Calculated properties

crystal	symmetry	case	theory	volume [Å³ per atom]	experiment
alpha-Ti	P63/mmc	-1% uniaxial strain along [11-20]	r2SCAN meta-GGA	17.2	unstrained Ti (P63/mmc): volume = 17.64 Å³/atom (diffraction)
Cs<sub>3</sub>Br<sub>2</sub>Cl	#63	-	r2SCAN meta-GGA	46.7	-
AsSe<sub>4</sub>SF	#1	-	HSE06+D3(BJ)	24.0	-
Hf4ZrS9Te	P3m1	+3% uniaxial strain along [11-20]	r2SCAN+D3(BJ)	23.6	-
Sn<sub>2</sub>PtCdO<sub>6</sub>	#65	-0.75% uniaxial strain along [001]	MACE-MPA-0 (machine-learned potential)	13.0	-
In<sub>2</sub>As	#194	-	HSE06 hybrid DFT	23.9	-
YInO3	Pnma	-1.6% biaxial strain in the (010) plane	PET-OMat-S+D3(BJ) (machine-learned potential)	13.0	unstrained YInO3 (P63cm): volume = 13.86 Å³/atom (diffraction)
Ag<sub>2</sub>SrTe<sub>2</sub>	#164	-	SCAN	28.9	-